L12 Fe<sub>3</sub>Ga, AFM, alternating (111) planes
functional: DFT-PBE
volume: 12 Å³/atom
experimental value: Fe3Ga (Pm-3m): volume = 12.45 Å³/atom (diffraction)